Computed values

crystal	space group	system	theory	result	measured
Mg3NiRhO6	R-3c, #167	-	PBE+U	a 9.057 Å; lattice constant c 10.47 Å	-
PtPdTe4	C2/m	-	PBE	density of electronic states g(E) within roughly 0.2 eV on either side of the Fermi level 0.454 states/eV per atom	-
ordered WS1.5Se0.5	-	freestanding sheet	HSE06	calculated E_g 2.46 eV	-
NaMoO2	R-3m	+2.4% biaxial strain in the (0001) plane	PBEsol	cell volume per atom 10.6 A^3/atom	-
HfNb2CN2	P3m1, #156	-	LDA	formation energy per atom -1.37 eV/atom	-
ordered GeS0.5Se0.5	Pmn21, #31	at 1.5 GPa	optB88-vdW	calculated E_g 0.95 eV	GeS0.5Se0.5 (alloy, Pnma) at ambient pressure: band gap = 1.38 eV (polarised absorption and photoreflectance)
CoFe	Cmme, #67	-	PBE	a 2.815 Å; cell parameter along the b axis 4.029 Å; lattice constant c 8.036 Å; ρ 8.364 g cm⁻³; mean nearest-neighbor separation 2.442 Å	CoFe (wairauite, Pm-3m): density = 8.2 g/cm³
lithium orthotitanate	Cmcm, #63	+4.5% shear strain between [001] and [010]	SevenNet-0 (machine-learned potential)	E_strain 2.607 meV/atom; shearing stress 1.800 GPa	-